Simulation summary

Formula  Space group  System  Method  Atomic volume [Å^3/atom]  measured
AlGa2GdO6  Cm, No. 8  -  DFT (PBEsol)  11.9  -
ordered Cd0.2Zn0.8S  R3m, No. 160  (0001) in-plane biaxial strain of -1.2%  PET-OMAD-S (machine-learned potential)  19.9  -
ScN (scandium mononitride)  Fm-3m, No. 225  under uniaxial strain of +2% in the [111] direction  MACE-MPA-0 (machine-learned potential)  11.7  unstrained ScN (Fm-3m): volume 11.46 Å³/atom (diffraction)
pyrochlore Mo2Gd2O7  -  -  PET-OMat-S (machine-learned potential)  13.1  -